First-principles data

## MnPtNi2 (space group Cmmm)
MACE-MPA-0 (machine-learned potential) results
remark: not the ground state
softest optical mode frequency at q = 0 (negative if unstable): 86.50 cm⁻¹

## Co3AgCuIn (space group P3m1)
MACE-MPA-0 (machine-learned potential) results
softest optical mode frequency at q = 0 (negative if unstable): 68.11 cm⁻¹

## Pb2HfTiO6 (space group R3m)
SevenNet-0 (machine-learned potential) results
softest optical mode frequency at q = 0 (negative if unstable): -62.21 cm⁻¹

## wurtzite CdSe (space group P63mc), +3% uniaxial strain along [0001], other dimensions held
Stillinger-Weber (force field) results
softest optical mode frequency at q = 0 (negative if unstable): 72.50 cm⁻¹

## BeSe (beryllium selenide) (space group P4_2/mnm)
PBE results
softest optical mode frequency at q = 0 (negative if unstable): 44.01 cm⁻¹
mean electronic dielectric constant ε∞: 5.755
direction-averaged n(0): 2.399
signed birefringence (nε − nω): -0.030
experiment: BeSe (F-43m): electronic permittivity 6.1

## Ta2CS (space group R-3m), -3.6% biaxial strain in the (10-10) plane, other dimensions held
PBEsol results
softest optical mode frequency at q = 0 (negative if unstable): 167.3 cm⁻¹

## As2Te3, sheet, +0.75% uniaxial strain along a shortest lattice vector
PBEsol results
softest optical mode frequency at q = 0 (negative if unstable): 37.32 cm⁻¹

## CuInSe2 (space group P-4m2), at 2 GPa
PBEsol results
softest optical mode frequency at q = 0 (negative if unstable): 33.81 cm⁻¹

## hexagonal Na3Sb (space group P63/mmc), -1.2% biaxial strain in the (11-20) plane
PBEsol results
softest optical mode frequency at q = 0 (negative if unstable): 45.23 cm⁻¹

## InCl3 (indium trichloride), 2D sheet
PET-OMAD-S (machine-learned potential) results
softest optical mode frequency at q = 0 (negative if unstable): 64.93 cm⁻¹

## InBAsSb (space group Pmm2)
AM05 results
softest optical mode frequency at q = 0 (negative if unstable): 41.72 cm⁻¹

## ordered TiSi0.75Ge0.25 (space group Fmmm)
MACE-MPA-0 (machine-learned potential) results
softest optical mode frequency at q = 0 (negative if unstable): -77.56 cm⁻¹